First-principles data

At the PBEsol level, BaSr2Zr2SnO9 [Cmmm] shows an atomic volume of 14.1 A^3/atom. At the GFN1-xTB (tight binding) level, Mo1 Nb1 Se8 W2 [Pmm2] shows an atomic volume of 18.7 A^3/atom. According to PBEsol, C2 Li1 Mo1 [R-3m] has an atomic volume of 10.3 A^3/atom. According to LDA, molybdenum mononitride [P6_3/mmc] has an atomic volume of 9.7 A^3/atom. When MoN (P63mc) is measured, the volume is 10.01 Å³/atom (diffraction). According to r²SCAN, zincblende beryllium monosulfide [F-43m] has an atomic volume of 14.4 A^3/atom. According to PBE, Cd1 Mg5 S1 Se2 Te3 [Cm] has an atomic volume of 30.3 A^3/atom. According to r²SCAN, TaNbC [P3m1] has an atomic volume of 14.0 A^3/atom. At the PBE level, scheelite-type yttrium vanadate [I4_1/a] shows an atomic volume of 12.1 A^3/atom. Experiment gives YVO4 (I41/amd) a volume of 13.28 Å³/atom (diffraction). At the r²SCAN level, SrCd2Sb2 [C2/m] shows an atomic volume of 30.8 A^3/atom. When SrCd2Sb2 (P-3m1) is measured, the volume is 30.04 Å³/atom (diffraction). At the PBE+D3 level, Al1 Ga1 O3 [R3c] shows an atomic volume of 9.3 A^3/atom. According to rSCAN, As1 B6 P2 Sb3 [P31m] has an atomic volume of 15.1 A^3/atom. At the PET-OMat-S (machine-learned potential) level, HfTiO4 [I-4m2] shows an atomic volume of 12.9 A^3/atom. At the PBEsol level, Al3 Lu1 [P6_3/mmc] shows an atomic volume of 18.1 A^3/atom. At the PET-OMAD-S (machine-learned potential) level, Al1 Ga2 P2 Sb1 [I-4m2] shows an atomic volume of 22.8 A^3/atom. According to revPBE+D3(BJ), Al1 Ga3 In2 P6 [Cm] has an atomic volume of 21.6 A^3/atom. According to MEAM (force field), bcc elemental lithium has an atomic volume of 22.0 A^3/atom. In the lab, it shows a volume of 21.61 Å³/atom (293 K, diffraction).